Computed values

According to PBEsol, Co$_2$Ir$_2$Ru (space group P$\bar{3}$m1, no. 164) (FM configuration) has a cell volume per atom of 12.7 Å3/atom. According to r2SCAN, copper(I) selenide (space group P$\bar{3}$m1, no. 164) (remark: doubtful) has a Fermi velocity averaged over the Fermi surface of 4.765 10⁵ m/s. According to DD-r2SCANH, KTaO2 (space group P63/mmc) has a computed electronic band gap of 2.27 eV. As measured, unstrained WN (P-6m2) has a volume of 10.23 Å³/atom (diffraction). According to r2SCAN, hexagonal tungsten mononitride (space group P$\bar{6}$m2, no. 187) (under uniaxial strain of +3% in the [0001] direction) has a cell volume per atom of 10.3 Å3/atom. According to HSE06, ZnCu$_2$Mn (space group P4/mmm, no. 123) (biaxial ε$_∥$ = -1.5%, (001) plane) has a magnetic moment per atom of 0.00 μ_B/atom. According to r2SCAN, CrBaLi$_2$O$_4$ (space group I$\bar{4}$2m, no. 121) has an electron band mass of 1.72 m_0. According to GW (G0W0 from PBE), WSTe (space group P6$_3$mc, no. 186) has a computed electronic band gap of 0.96 eV. According to r2SCAN, AuRhO2 (space group R-3m) (+3.6% shear strain between [1-100] and [0001]) (remark: doubtful) has an electron band mass of 0.53 m_0. In the lab, Sn2SBr2 (hexagonal) shows a density of 4.88 g/cm³. According to r2SCAN+rVV10, Sn$_2$SBr$_2$ (space group R$\bar{3}$m, no. 166) has a ρ$_{calc}$ of 4.806 g/cm3, an average nearest-neighbor distance of 2.947 Å, a unit-cell edge length a of 4.186 Å, a c-axis lattice parameter of 29.32 Å and an average distance from the Sn site to its 6 nearest neighbors of 2.952 Å. According to r2SCAN+D4, C$_2$H$_9$N$_4$O$_4$P (space group Cc, no. 9) (P = 1 GPa) (remark: doubtful) has an electron band mass of 3.98 m_0. In the lab, C36H32O4 (P-1) shows a volume of 9.74 Å³/atom (293 K, diffraction). At the PET-OMat-S+D3(BJ) (machine-learned potential) level, C$_{36}$H$_{32}$O$_4$ (space group P$\bar{1}$, no. 2) (remark: doubtful: the cell isn't fully relaxed) shows a cell volume per atom of 9.1 Å3/atom. At the HSE06+D3(BJ) level, Sn$_2$NbSSe$_5$ (space group P3m1, no. 156) (P = 3 GPa) shows a density of states within about 0.2 eV of the Fermi energy of 0.189 states/eV per atom. When unstrained Tl2GeSe3 (triclinic, P-1) is measured, the band gap is 1.7 eV. At the HSE06 level, Tl$_2$GeSe$_3$ (space group P$\bar{1}$, no. 2) (biaxial ε$_∥$ = +1.5%, (001) plane) shows a computed minimum direct band gap of 2.051 eV and a harmonic average of the effective mass of holes over crystal directions of 0.652 m_0. According to r2SCAN, ZnCo$_4$Si$_3$ (space group R3, no. 146) (biaxial ε$_∥$ = -0.8%, (0001) plane) has a density of states within about 0.2 eV of the Fermi energy of 0.235 states/eV per atom, a spin polarization around the Fermi energy of -26.60 %, a maximum local spin moment of 0.675 μ_B, an energy relative to the unstrained structure of 1.942 meV/atom and an average in-plane stress (tensile positive) of -3.519 GPa. According to r2SCAN, Hg$_4$ZnSeTe$_4$ (space group Imm2, no. 44) has a ρ$_{calc}$ of 7.351 g/cm3, an average nearest-neighbor distance of 2.749 Å, a unit-cell edge length a of 4.533 Å, a lattice parameter b of 4.537 Å, a c-axis lattice parameter of 32.01 Å and an average distance from the Zn site to its 4 nearest neighbors of 2.680 Å. At the PBEsol level, Mg2CdHgSe4 (space group I-42m) shows an electron band mass of 0.11 m_0. At the LDA (VWN) level, NiAu$_5$Sb (space group P4/mmm, no. 123) shows a density of states within about 0.2 eV of the Fermi energy of 0.540 states/eV per atom. As measured, CdTe (F-43m) has a refractive index of 2.69 (at 10000 nm, 298 K). According to PBEsol, cinnabar cadmium telluride has a strong-absorption onset (α = 10 μm⁻¹) of 2.090 eV, a reflectance at 589 nm of 42.92 %, a RI at 589 nm of 4.745, a RI at 193 nm of 1.080 and an extinction coefficient at 193 nm of 1.969. At the HSE06 level, PbAs$_2$O$_2$F$_8$ (space group P$\bar{1}$, no. 2) shows a computed minimum direct band gap of 5.011 eV. According to rigid-ion Morse (force field), Ni$_4$CaSr$_3$O$_8$ (space group Pm, no. 6) has a lowest q = 0 optical phonon frequency ν$_{opt}$ (minus sign if imaginary) of 62.56 cm⁻¹. As measured, NiTiO3 (trigonal, R-3) has an ordered moment of 2.2 μB (for Ni, 4.2 K). At the HSE06 level, NiTiO3 (space group R32) (R32 order with 88% unlike pairs) (remark: not the ground state) shows a maximum local spin moment of 1.701 μ_B. According to DD-r2SCANH, C$_5$H$_9$NO$_3$S (space group P1, no. 1) has a computed electronic band gap of 7.65 eV. At the LDA level, PtRh$_2$Lu$_3$ (space group P4/mmm, no. 123) (remark: doubtful) shows a density of states within about 0.2 eV of the Fermi energy of 0.413 states/eV per atom. At the SOGGA level, ZnPbTe$_2$ (space group P4/mmm, no. 123) shows a Debye temperature Θ$_D$ from the average sound velocity of 185.7 K. According to MS2, In$_2$NAs (space group R3m, no. 160) has a density of states within about 0.2 eV of the Fermi energy of 0.174 states/eV per atom. According to PBEsol, Bi6O8S (space group R-3) has a strong-absorption onset (α = 10 μm⁻¹) of 2.560 eV, a reflectance at 589 nm of 29.40 %, a RI at 589 nm of 3.369, an extinction coefficient at 589 nm of 0.029, a RI at 193 nm of 1.885 and an extinction coefficient at 193 nm of 2.000. According to r2SCAN+rVV10, Pt$_4$Sc$_5$Si (space group P4/mmm, no. 123) (remark: doubtful) has a density of states within about 0.2 eV of the Fermi energy of 0.466 states/eV per atom. At the r2SCAN+D3(BJ) level, Sn$_5$SSe$_5$Te$_4$ (space group P3m1, no. 156) (biaxially strained by +2% in the (0001) plane, cell otherwise fixed) shows a density of states within about 0.4 eV of the Fermi energy of 0.218 states/eV per atom, an energy relative to the unstrained structure of 7.442 meV/atom and an average in-plane stress (tensile positive) of 2.112 GPa. At the PBEsol level, PbLaCsF$_6$ (space group P321, no. 150) (P3 ordering, 40% unlike pairs) shows a cell volume per atom of 16.9 Å3/atom. At the MACE-MPA-0 (machine-learned potential) level, Au$_{12}$Mn$_3$Sc (space group P4/mmm, no. 123) (remark: not the ground state) shows a bulk elastic modulus of 117 GPa. At the r2SCAN level, H$_6$InGaN$_2$F$_6$ (space group Cm, no. 8) shows a cell volume per atom of 9.9 Å3/atom. At the HSE06 level, CoNb$_7$ (space group Pm$\bar{3}$, no. 200) (remark: doubtful: it includes the strain energy of another functional's geometry) shows a ΔE$_f$ of 0.13 eV per atom.